First-principles data

Q: What does optB88-vdW give for Ru5CoNi2 [I4/mmm] (at 16 GPa)?
A: The density of states within about 0.2 eV of the Fermi level is 1.135 states/eV per atom, the spin polarisation near the Fermi level is -5.05 % and the largest spin moment on one atom is 1.020 μB.

Q: What does WC give for tetragonal CrCu<sub>4</sub> [No. 87]?
A: The magnetic moment is 0.6 μB/atom.

Q: What does rVV10 give for C4H10Br2CuN10 [P-1]?
A: The formation energy is -0.1 eV/atom.

Q: What does EAM (force field) give for tetragonal TaW<sub>5</sub>Mo<sub>4</sub> [No. 123] ((001)-plane biaxial strain: +3%)?
A: The volume is 17 Å³/atom.

Task: estimate the vdW-DF3-opt1 result for V6CrGe [R-3].
Answer: density of states within about 0.4 eV of the Fermi level 0.964 states/eV per atom

Task: estimate the MACE-MPA-0 (machine-learned potential) result for SrCd4Ge3 [P4/mmm].
Answer: formation energy -0.2 eV/atom

Q: What does PET-MAD-S 1.6 (machine-learned potential) give for orthorhombic Pt<sub>10</sub>GaPb [No. 47]?
A: The volume is 16 Å³/atom.

Task: estimate the rVV10 result for monoclinic C<sub>5</sub>H<sub>10</sub>F<sub>6</sub>N<sub>2</sub>O<sub>4</sub>Se<sub>2</sub> [No. 14].
Answer: bulk modulus 10 GPa

Q: What does r²SCAN+rVV10 give for Zr4PbC2Se [P-6m2] (on the lattice of Zr4SnC2Se)?
A: The density of states within about 0.2 eV of the Fermi level is 0.334 states/eV per atom.

Q: What does HSE06 give for cubic AsTe [No. 225] (under uniaxial strain of +0.5% in the [001] direction)?
A: The volume is 25 Å³/atom.

Task: estimate the r2SCAN result for cubic Mg<sub>7</sub>Sn [No. 225] ((001)-plane biaxial strain: +2%).
Answer: density 2.623 g/cm³, mean distance to the nearest neighbour 3.164 Å, shortest distance from Mg to its first shell of neighbours 3.164 Å, longest distance from Mg to its first shell of neighbours 3.230 Å and strain normal to the (001) plane -2.206 %

Q: What does PBEsol give for monoclinic Y<sub>3</sub>Cu<sub>2</sub>Pd<sub>2</sub>Ga<sub>4</sub> [No. 8]?
A: The density of states within about 0.4 eV of the Fermi level is 0.593 states/eV per atom.

Q: What does PET-MAD-S 1.6 (machine-learned potential) give for orthorhombic Zn<sub>3</sub>N<sub>2</sub> [No. 69] (under uniaxial strain of -3.6% in the [001] direction)?
A: The volume is 11 Å³/atom.

Q: What does PBEsol give for orthorhombic DyRuNi [No. 74]?
A: The longest distance from Ni to its first shell of neighbours is 2.578 Å.

Task: estimate the rVV10 result for triclinic C<sub>8</sub>H<sub>20</sub>Cu<sub>2</sub>I<sub>2</sub>N<sub>4</sub>S<sub>4</sub> [No. 2] (under 1 GPa pressure).
Answer: calculated smallest direct gap 1.977 eV

Task: estimate the PET-OMat-S (machine-learned potential) result for monoclinic La<sub>8</sub>W<sub>2</sub>Te<sub>4</sub>SeS [No. 12] (remark: without LO-TO splitting).
Answer: highest zone-center phonon 206 cm-1

Task: estimate the DD-RSH-CAM result for Rb2AgBr7 [I4/mmm].
Answer: calculated band gap 1.5 eV

Q: What does DD-r²SCANH give for monoclinic KLiTeBr<sub>4</sub>Cl<sub>2</sub> [No. 5]?
A: The calculated band gap is 4.2 eV.

Task: estimate the r2SCAN result for C40 TaSi<sub>2</sub> [No. 181] (under uniaxial strain of -1% in the [11-20] direction).
Answer: volume 14 Å³/atom
Measurements on unstrained TaSi2 (P6422) find a volume of 14.47 Å³/atom (diffraction).

Task: estimate the r²SCAN+rVV10 result for cubic MgMnRhPt [No. 216].
Answer: calculated band gap 0.0 eV

Q: What does PBEsol give for CoNiInSb [Pmma] (-3% biaxial strain in the (100) plane)?
A: The lattice constant a is 5.206 Å, the lattice constant b is 3.830 Å, the lattice constant c is 6.591 Å, the density is 8.949 g/cm³, the mean distance to the nearest neighbour is 2.537 Å and the shortest distance from Ni to its first shell of neighbours is 2.586 Å.

Q: What does PBEsol give for tetragonal BeMnS<sub>2</sub> [No. 122] (under 4.5 GPa pressure)?
A: The magnetic moment is 0.0 μB/atom.

Q: What does mBJ give for Pb3Mg3S2Se4 [Cm]?
A: The hole mass (harmonic mean over directions) is 0.804 m_e.

Task: estimate the PBEsol result for orthorhombic SrCaSe<sub>4</sub> [No. 74].
Answer: density 4.474 g/cm³, mean distance to the nearest neighbour 2.782 Å, lattice constant a 10.60 Å, lattice constant b 11.16 Å and lattice constant c 11.13 Å